1. Mo2O(PO4)2 [Pnma]: r2SCAN+U free energy of adsorbed OH 0.66 eV, overpotential of oxygen evolution 1.30 V, free energy of the step from OH to O 0.77 eV, distance from 1.6 eV of the free energy of the step from OH to O 0.83 eV
2. trigonal Ni₁₅CuSi₂₄ [P3m1]: r2SCAN bulk modulus 169 GPa
3. monoclinic V₂O(AsO₄) [C2/m]: r2SCAN share of the equilibrium shape on {001} 7.3 %
4. (001) alpha-NbPt₃ surface: r2SCAN surface energy 1.9 J/m²
5. cubic Gd₇LuV₈F₄₈ [Fm3̄m]: r2SCAN+U energy of formation -3.7 eV per atom
6. Au8Sc7CrS16 [R-3m]: r2SCANh largest atomic moment 2.84 μB, magnetisation 0.00 T, lead of parallel spins over the best other order -2 meV per magnetic atom
7. (112̄2) hexagonal Zr₅Sn₃S surface [P6₃/mcm]: PET-MAD, on structures that it relaxed and DFT didn't (remark: on (11−22), next to Zr) barrier to splitting adsorbed N2 by a learned potential, which relaxed the structures 0.93 eV, transition-state energy for splitting N2 by a learned potential, which relaxed the structures -1.31 eV, energy of N2's fragments side by side by a learned potential, which relaxed the structures -3.35 eV
8. CaLaCu4 [Imm2], (011) surface, slab: large: r2SCAN adsorption energy of H2O by r2SCAN -0.80 eV, adsorption energy of NH3 by r2SCAN -0.78 eV, adsorption energy of H2O less that of NH3 by r2SCAN -0.018 eV
9. monoclinic Sc₃SiTe₂ [C2/m], neutral missing tellurium atom: r2SCAN change of the net moment by a vacancy 0.00 μB
10. (001) orthorhombic Y₃Cu₁₁ surface [Immm]: r2SCAN surface energy 1.4 J/m²
11. (110) tetragonal TiSn₂O₄ surface [P4₂/mbc]: r2SCAN ionization potential 5.0 eV
12. Ni47PtCu16 [I4/mmm]: r2SCAN density 9.55 g/cm³, energy above competing phases 61 meV/atom, cohesive energy 4.43 eV/atom, states at Fermi level 0.82 per eV per atom
13. orthorhombic gallium orthotantalate (GaTaO₄) [Pnc2]: HSE06 computed band gap 5.1 eV [measured: GaTaO4 (P2/c): band gap 4.61 eV (powder, diffuse reflectance)]
14. Li3Bi3Si2O10 [Pc]: r2SCAN energy of formation -2.1 eV per atom
15. YbTh31 [Pm-3m]: PBEsol net moment 0.0 μB per atom
16. NiPt2Zn [P4/mmm]: r2SCAN shear modulus 78 GPa, Young's modulus 210 GPa
17. orthorhombic K₂CuSb [Cmcm]: r2SCANh computed band gap 1.8 eV
18. orthorhombic Ba₂CdSe₃ [Pnma]: r2SCAN+rVV10 volume 31 Å³ per atom [measured: volume 30.79 Å³/atom (diffraction)]
19. orthorhombic rhenium dioxytrifluoride (ReO₂F₃) [Cmce]: r2SCAN+rVV10 depth of the self-trapped hole's level 2.06 eV, hole self-trapping energy 0.87 eV
20. triclinic ZrGe₁₆Si₁₅S₄₈ [P1]: r2SCAN+D4 volume 24 Å³ per atom
21. triclinic Ag(SeO₃)Br [P1̄]: r2SCAN+rVV10 hole self-trapping energy 0.07 eV, depth of the self-trapped hole's level 0.36 eV
22. (0001) rhombohedral Sc₈CN₃ surface [R3̄m]: r2SCAN work function 4.4 eV
23. (101̄4) rhombohedral Zr₂CN surface [R3̄m]: r2SCAN adsorption energy of F by r2SCAN -1.75 eV
24. Y2C2Te [C2/c]: HSE06 computed band gap 0.0 eV
25. hexagonal Sc₆ZnTe₂ [P6̄2m]: r2SCAN+rVV10 density 4.94 g/cm³, energy above competing phases 9 meV/atom, cohesive energy 4.27 eV/atom, states at Fermi level 0.97 per eV per atom
26. trigonal Cd₂SeS [P3m1]: HSE06 with spin-orbit coupling where it matters, at 300 K density-of-states mass of the holes in HSE06 0.67 mₑ
27. BiPdSe [P213]: r2SCAN+rVV10 density 9.67 g/cm³, energy above competing phases -31 meV/atom, cohesive energy 3.63 eV/atom, states at Fermi level 0.39 per eV per atom [measured: density 9.86 g/cm³ (padmaite)]
28. SrGa4O7 [C2/c]: r2SCAN+rVV10 energy of formation -2.3 eV per atom
29. (201̄) monoclinic MnIr₅ surface [P2/m]: r2SCAN surface energy 2.4 J/m²
30. cubic SmTh₃N₄ [Pm3̄m]: r2SCAN energy of formation -1.7 eV per atom
31. tetragonal MgZnTe₂ [P4̄m2], germanium on the tellurium site: the study of a defect (r2SCAN+rVV10, against HSE06's band edges) defect's formation energy in mid-gap, under the growth that favours it 2.13 eV
32. (101) orthorhombic CaPb₂O₃ surface [Pnma]: r2SCAN surface energy 0.4 J/m²